Computed values

- CsRbPuO2Br4 (Cm): HSE12s largest on-site spin moment 2.357 Bohr magnetons
- Y5AgIn4 (P4/mmm), (110) facet, 10.0 Å thick film: PET-MAD-S 1.6 (machine-learned potential) surface formation energy 0.99 J/m^2
- Sr2HfS4 (Pbam), (100) facet, 18.2 Å thick film: DFT-PBEsol conduction band minimum below the vacuum level 3.68 eV
- CrNiP (Pnma): HSE12s (remark: not the ground state) net magnetization 1.01 μ_B/atom [experiment: net moment = 0.272 μB/atom (with 9.7% by weight of a second CrNiP phase, at 4.2 K, from an Arrott plot of magnetisation, on a polycrystal)]